Relaxed structures from a DFT study of V on Si's site in Si3N4 (P63/m)

They can include metastable forms, forms that only their symmetry keeps from distorting, and reference structures, such as a clean host or a free molecule. Many lattices were held, and may come from another functional.

A supercell with the defect (48 N, 35 Si and 1 V atoms, charge +1), relaxed in r2SCAN:
84
Lattice="3.8027 -6.5864 5.8111 -7.6053 0 5.8111 -3.8027 -6.5864 -5.8111" pbc="T T T"
N -2.782 -8.773 -2.176
N -6.211 -6.394 -2.165
N -2.429 -4.617 -2.168
N -1.058 -11.014 -0.813
Si -3.598 -9.267 -0.729
N -5.173 -8.555 -0.72
N -9.021 -6.795 -0.729
N -1.421 -6.79 -0.725
Si -6.22 -5.437 -0.715
Si -1.588 -5.062 -0.712
N -4.821 -4.415 -0.697
N -1.376 -1.97 -0.729
V -0.264 -10.522 0.727
N -7.605 -8.779 0.727
N -2.763 -8.798 0.728
N 0.017 -8.735 0.726
Si -6.015 -8.105 0.728
Si -8.988 -7.745 0.726
Si -1.412 -7.717 0.729
N -6.201 -6.383 0.733
N -2.425 -4.614 0.735
Si -4.01 -3.912 0.746
N -3.8 -2.196 0.727
Si -2.206 -1.529 0.728
Si -2.479 -12.052 2.197
Si -5.41 -11.662 2.164
N -3.82 -10.98 2.177
Si -3.6 -9.265 2.184
N -5.176 -8.553 2.179
N -9.025 -6.795 2.182
N -1.418 -6.791 2.183
Si -6.218 -5.434 2.181
Si 1.382 -5.424 2.172
Si -9.174 -5.079 2.214
Si -1.59 -5.062 2.185
N -7.602 -4.39 2.181
N -4.824 -4.41 2.185
N 0.001 -4.391 2.182
Si -7.387 -2.674 2.18
Si 0.211 -2.675 2.178
N -1.372 -1.969 2.183
N -1.059 -11.018 2.267
N -6.237 -11.206 3.621
Si -7.806 -10.483 3.577
N -7.604 -8.775 3.638
N -2.781 -8.772 3.63
N -0.002 -8.784 3.626
Si -6.009 -8.097 3.63
Si 1.594 -8.114 3.628
Si -8.996 -7.744 3.635
Si -1.386 -7.743 3.633
N -6.199 -6.379 3.633
N 1.398 -6.393 3.616
N -2.431 -4.617 3.631
Si -4.014 -3.912 3.63
N -6.588 -2.174 3.631
N -3.803 -2.198 3.633
Si -2.211 -1.532 3.637
Si -5.184 -1.162 3.628
Si -0.201 -10.491 3.689
Si -5.373 -11.667 5.049
N -3.799 -10.978 5.08
Si -3.586 -9.262 5.084
N -5.174 -8.559 5.082
N -1.405 -6.795 5.084
Si 1.325 -5.464 5.067
Si -6.222 -5.421 5.078
Si -1.607 -5.073 5.081
N -7.606 -4.389 5.085
N -4.826 -4.403 5.074
N -0.015 -4.395 5.086
Si -7.394 -2.672 5.085
N -6.206 -11.218 6.537
N -2.784 -8.764 6.536
Si -5.968 -8.073 6.534
Si -1.38 -7.747 6.536
N -6.18 -6.366 6.531
N 1.417 -6.381 6.537
N -2.438 -4.621 6.529
Si -4.017 -3.907 6.517
N -6.588 -2.173 6.537
N -5.175 -8.563 7.987
N -1.404 -6.795 7.987
N -4.824 -4.404 7.965

A supercell with the defect (120 N, 89 Si and 1 V atoms, charge +1), relaxed in r2SCAN:
210
Lattice="0 -13.1728 0 -11.408 -6.5864 0 0 0 -14.5277" pbc="T T T"
N -10.008 -17.802 -13.801
N -11.391 -15.317 -13.802
N -6.588 -15.345 -13.801
Si -9.77 -14.653 -13.801
Si -5.183 -14.329 -13.801
N -2.387 -12.965 -13.801
N -9.98 -12.946 -13.801
N -6.242 -11.207 -13.801
Si -7.821 -10.491 -13.801
V -0.263 -10.519 -13.802
N -10.391 -8.756 -13.801
N -7.605 -8.776 -13.802
N -2.764 -8.796 -13.801
Si -6.015 -8.101 -13.801
Si -8.987 -7.743 -13.801
Si -1.413 -7.712 -13.801
N -6.2 -6.377 -13.801
N -2.427 -4.614 -13.801
Si -4.012 -3.911 -13.801
N -3.802 -2.194 -13.802
Si -2.208 -1.529 -13.801
N -3.82 -10.978 -12.352
N -5.174 -8.548 -12.351
Si -9.173 -18.251 -12.312
N -7.601 -17.56 -12.347
Si -7.388 -15.843 -12.345
N -8.978 -15.142 -12.348
N -5.206 -13.379 -12.349
Si -2.48 -12.05 -12.329
Si -10.023 -12.004 -12.343
Si -5.414 -11.658 -12.347
N -8.625 -10.985 -12.346
N -1.057 -11.015 -12.262
Si -11.197 -9.257 -12.347
Si -3.6 -9.263 -12.343
N -9.022 -6.793 -12.346
N -1.42 -6.788 -12.346
Si -6.215 -5.432 -12.348
Si -1.592 -5.057 -12.346
N -4.82 -4.41 -12.35
N -0.001 -4.387 -12.349
N -1.374 -1.968 -12.347
N -10.034 -17.79 -10.885
N -6.588 -15.346 -10.895
Si -9.812 -14.682 -10.892
Si -5.183 -14.329 -10.892
N -9.997 -12.963 -10.898
N -2.407 -12.982 -10.884
N -6.236 -11.205 -10.894
Si -7.817 -10.494 -10.891
N -10.391 -8.762 -10.894
N -7.603 -8.778 -10.898
N -2.781 -8.772 -10.897
N 0 -8.777 -10.904
Si -6.013 -8.102 -10.894
Si -8.989 -7.746 -10.888
Si -1.389 -7.739 -10.891
N -6.197 -6.378 -10.897
N -2.428 -4.616 -10.894
Si -4.014 -3.916 -10.893
N -3.805 -2.201 -10.898
Si -2.213 -1.535 -10.889
Si -0.199 -10.486 -10.839
Si -9.191 -18.245 -9.428
Si -7.395 -15.847 -9.44
N -8.982 -15.143 -9.445
N -5.211 -13.38 -9.443
Si -10.025 -12.016 -9.44
Si -2.426 -12.022 -9.432
Si -5.397 -11.657 -9.441
N -8.625 -10.995 -9.442
N -3.803 -10.98 -9.447
N -1.02 -11.002 -9.419
Si -11.197 -9.264 -9.44
Si -3.594 -9.263 -9.439
N -5.176 -8.555 -9.445
N -9.015 -6.794 -9.44
N -1.412 -6.794 -9.443
Si -6.222 -5.432 -9.44
Si -1.592 -5.067 -9.44
N -7.605 -4.391 -9.445
N -4.821 -4.413 -9.442
N 0 -4.393 -9.445
N -1.375 -1.975 -9.44
N -10.031 -17.789 -7.985
N -6.588 -15.348 -7.99
Si -9.815 -14.691 -7.988
Si -5.184 -14.33 -7.989
N -9.998 -12.968 -7.991
N -2.395 -12.973 -7.987
N -6.23 -11.205 -7.99
Si -7.814 -10.5 -7.988
Si -0.207 -10.499 -7.975
N -10.389 -8.764 -7.99
N -7.604 -8.784 -7.991
N -2.784 -8.765 -7.99
N 0.001 -8.783 -7.992
Si -6.013 -8.106 -7.989
Si -8.986 -7.746 -7.987
Si -1.383 -7.743 -7.988
N -6.196 -6.382 -7.991
N -2.428 -4.619 -7.99
Si -4.012 -3.915 -7.989
N -3.804 -2.198 -7.991
Si -2.212 -1.525 -7.988
Si -9.191 -18.244 -6.538
Si -7.395 -15.848 -6.538
N -8.98 -15.144 -6.538
N -5.212 -13.381 -6.537
Si -10.025 -12.018 -6.538
Si -2.424 -12.022 -6.538
Si -5.395 -11.656 -6.537
N -8.623 -10.999 -6.537
N -3.803 -10.98 -6.538
N -1.021 -11.001 -6.538
Si -11.198 -9.264 -6.538
Si -3.594 -9.263 -6.538
N -5.176 -8.556 -6.538
N -9.013 -6.794 -6.538
N -1.409 -6.794 -6.537
Si -6.221 -5.433 -6.538
Si -1.591 -5.069 -6.537
N -7.602 -4.392 -6.538
N -4.82 -4.413 -6.537
N 0 -4.393 -6.538
N -1.375 -1.974 -6.538
N -10.031 -17.789 -5.09
N -6.588 -15.348 -5.085
Si -9.815 -14.691 -5.087
Si -5.184 -14.33 -5.086
N -9.998 -12.968 -5.084
N -2.395 -12.973 -5.088
N -6.23 -11.205 -5.085
Si -7.814 -10.5 -5.086
Si -0.207 -10.499 -5.101
N -10.389 -8.764 -5.086
N -7.604 -8.784 -5.084
N -2.784 -8.765 -5.085
N 0.001 -8.783 -5.083
Si -6.013 -8.106 -5.086
Si -8.986 -7.746 -5.088
Si -1.383 -7.743 -5.087
N -6.196 -6.382 -5.084
N -2.428 -4.619 -5.085
Si -4.012 -3.915 -5.086
N -3.804 -2.198 -5.084
Si -2.212 -1.525 -5.088
N -1.02 -11.002 -3.657
Si -9.191 -18.245 -3.647
Si -7.395 -15.847 -3.635
N -8.982 -15.143 -3.63
N -5.211 -13.38 -3.632
Si -10.025 -12.016 -3.635
Si -2.426 -12.022 -3.644
Si -5.397 -11.657 -3.634
N -8.625 -10.995 -3.633
N -3.803 -10.98 -3.628
Si -11.197 -9.264 -3.636
Si -3.594 -9.263 -3.636
N -5.176 -8.555 -3.63
N -9.015 -6.794 -3.635
N -1.412 -6.794 -3.632
Si -6.222 -5.432 -3.635
Si -1.592 -5.067 -3.635
N -7.605 -4.391 -3.63
N -4.821 -4.413 -3.632
N 0 -4.393 -3.63
N -1.375 -1.975 -3.635
N -10.034 -17.79 -2.191
N -6.588 -15.346 -2.18
Si -9.812 -14.682 -2.183
Si -5.183 -14.329 -2.183
N -9.997 -12.963 -2.177
N -2.407 -12.982 -2.192
N -6.236 -11.205 -2.181
Si -7.817 -10.494 -2.184
Si -0.199 -10.486 -2.237
N -10.391 -8.762 -2.181
N -7.603 -8.778 -2.178
N -2.781 -8.772 -2.178
N 0 -8.777 -2.171
Si -6.013 -8.102 -2.181
Si -8.989 -7.746 -2.187
Si -1.389 -7.739 -2.184
N -6.197 -6.378 -2.178
N -2.428 -4.616 -2.18
Si -4.014 -3.916 -2.182
N -3.805 -2.201 -2.178
Si -2.213 -1.535 -2.186
Si -9.173 -18.251 -0.763
N -1.058 -11.015 -0.813
N -7.601 -17.56 -0.728
Si -7.388 -15.843 -0.73
N -8.978 -15.142 -0.727
N -5.207 -13.379 -0.726
Si -2.48 -12.05 -0.746
Si -10.023 -12.004 -0.732
Si -5.414 -11.658 -0.728
N -8.625 -10.985 -0.729
N -3.82 -10.978 -0.723
Si -11.197 -9.257 -0.728
Si -3.6 -9.263 -0.732
N -5.174 -8.548 -0.724
N -9.022 -6.793 -0.729
N -1.42 -6.788 -0.729
Si -6.215 -5.432 -0.727
Si -1.592 -5.057 -0.729
N -4.82 -4.41 -0.725
N -0.001 -4.387 -0.725
N -1.374 -1.968 -0.728

A supercell with the defect (48 N, 35 Si and 1 V atoms, charge +1), relaxed in HSE06:
84
Lattice="3.7991 -6.5802 5.8041 -7.5982 0 5.8041 -3.7991 -6.5802 -5.8041" pbc="T T T"
N -2.777 -8.763 -2.173
N -6.203 -6.388 -2.164
N -2.428 -4.612 -2.165
N -1.052 -11.002 -0.8
Si -3.594 -9.256 -0.728
N -5.168 -8.547 -0.72
N -9.013 -6.786 -0.727
N -1.417 -6.783 -0.724
Si -6.217 -5.433 -0.715
Si -1.587 -5.056 -0.711
N -4.819 -4.41 -0.699
N -1.373 -1.969 -0.728
V -0.259 -10.513 0.726
N -7.598 -8.771 0.726
N -2.763 -8.784 0.727
N 0.014 -8.737 0.725
Si -6.009 -8.099 0.727
Si -8.978 -7.736 0.724
Si -1.409 -7.709 0.728
N -6.195 -6.378 0.731
N -2.425 -4.61 0.733
Si -4.009 -3.908 0.744
N -3.796 -2.194 0.725
Si -2.204 -1.53 0.727
Si -2.477 -12.042 2.193
Si -5.403 -11.648 2.161
N -3.814 -10.968 2.174
Si -3.595 -9.254 2.181
N -5.171 -8.546 2.177
N -9.017 -6.786 2.178
N -1.413 -6.784 2.179
Si -6.214 -5.429 2.178
Si 1.378 -5.421 2.17
Si -9.166 -5.071 2.212
Si -1.59 -5.055 2.182
N -7.596 -4.386 2.177
N -4.821 -4.406 2.182
N 0.001 -4.387 2.179
Si -7.379 -2.672 2.177
Si 0.213 -2.673 2.175
N -1.37 -1.968 2.18
N -1.052 -11.006 2.252
N -6.232 -11.194 3.617
Si -7.8 -10.471 3.574
N -7.598 -8.766 3.633
N -2.776 -8.762 3.625
N -0.001 -8.775 3.622
Si -6.004 -8.091 3.626
Si 1.594 -8.107 3.624
Si -8.985 -7.735 3.63
Si -1.382 -7.734 3.629
N -6.194 -6.374 3.628
N 1.399 -6.387 3.613
N -2.43 -4.611 3.626
Si -4.013 -3.907 3.626
N -6.581 -2.171 3.626
N -3.799 -2.195 3.628
Si -2.209 -1.532 3.632
Si -5.178 -1.158 3.624
Si -0.202 -10.479 3.683
Si -5.369 -11.654 5.042
N -3.797 -10.967 5.075
Si -3.581 -9.253 5.078
N -5.169 -8.552 5.075
N -1.401 -6.786 5.077
Si 1.324 -5.46 5.062
Si -6.218 -5.419 5.072
Si -1.605 -5.065 5.075
N -7.599 -4.385 5.079
N -4.822 -4.401 5.069
N -0.013 -4.389 5.08
Si -7.385 -2.67 5.078
N -6.208 -11.203 6.529
N -2.78 -8.753 6.528
Si -5.964 -8.069 6.526
Si -1.377 -7.737 6.528
N -6.177 -6.364 6.524
N 1.414 -6.377 6.529
N -2.436 -4.614 6.522
Si -4.015 -3.903 6.51
N -6.581 -2.171 6.529
N -5.17 -8.555 7.977
N -1.401 -6.786 7.978
N -4.821 -4.401 7.957

A supercell with the defect (48 N, 35 Si and 1 V atoms, charge +1), relaxed in PBEsol:
84
Lattice="3.8129 -6.6042 5.8211 -7.6259 0 5.8211 -3.8129 -6.6042 -5.8211" pbc="T T T"
N -2.776 -8.795 -2.18
N -6.23 -6.422 -2.168
N -2.444 -4.621 -2.171
N -1.07 -11.045 -0.812
Si -3.595 -9.293 -0.73
N -5.179 -8.586 -0.721
N -9.043 -6.801 -0.729
N -1.419 -6.798 -0.726
Si -6.246 -5.461 -0.716
Si -1.597 -5.064 -0.713
N -4.848 -4.427 -0.698
N -1.372 -1.985 -0.73
V -0.282 -10.551 0.729
N -7.625 -8.802 0.728
N -2.758 -8.821 0.729
N 0.018 -8.768 0.727
Si -6.027 -8.138 0.729
Si -9.004 -7.755 0.727
Si -1.403 -7.732 0.73
N -6.222 -6.411 0.734
N -2.44 -4.618 0.736
Si -4.034 -3.919 0.748
N -3.81 -2.202 0.728
Si -2.207 -1.545 0.729
Si -2.493 -12.094 2.2
Si -5.428 -11.68 2.168
N -3.829 -11.008 2.181
Si -3.596 -9.29 2.187
N -5.182 -8.584 2.183
N -9.048 -6.801 2.184
N -1.415 -6.799 2.186
Si -6.244 -5.458 2.184
Si 1.378 -5.448 2.176
Si -9.207 -5.078 2.217
Si -1.598 -5.064 2.188
N -7.624 -4.402 2.183
N -4.849 -4.423 2.189
N 0.001 -4.403 2.185
Si -7.395 -2.683 2.183
Si 0.225 -2.685 2.182
N -1.368 -1.983 2.187
N -1.071 -11.049 2.269
N -6.262 -11.226 3.627
Si -7.84 -10.507 3.583
N -7.625 -8.796 3.643
N -2.776 -8.792 3.636
N -0.001 -8.806 3.632
Si -6.021 -8.13 3.636
Si 1.604 -8.148 3.635
Si -9.012 -7.753 3.64
Si -1.38 -7.753 3.64
N -6.22 -6.406 3.639
N 1.401 -6.421 3.622
N -2.445 -4.62 3.637
Si -4.038 -3.919 3.636
N -6.595 -2.176 3.637
N -3.813 -2.203 3.64
Si -2.212 -1.548 3.644
Si -5.19 -1.153 3.635
Si -0.215 -10.516 3.695
Si -5.395 -11.684 5.059
N -3.811 -11.007 5.089
Si -3.583 -9.288 5.093
N -5.182 -8.593 5.09
N -1.402 -6.801 5.093
Si 1.323 -5.489 5.076
Si -6.247 -5.446 5.087
Si -1.614 -5.073 5.089
N -7.627 -4.401 5.093
N -4.85 -4.417 5.083
N -0.013 -4.406 5.095
Si -7.401 -2.682 5.093
N -6.24 -11.237 6.548
N -2.78 -8.782 6.548
Si -5.983 -8.109 6.545
Si -1.374 -7.757 6.547
N -6.2 -6.395 6.542
N 1.419 -6.409 6.548
N -2.451 -4.623 6.54
Si -4.04 -3.915 6.528
N -6.594 -2.177 6.548
N -5.183 -8.598 8
N -1.401 -6.801 8.001
N -4.848 -4.417 7.978
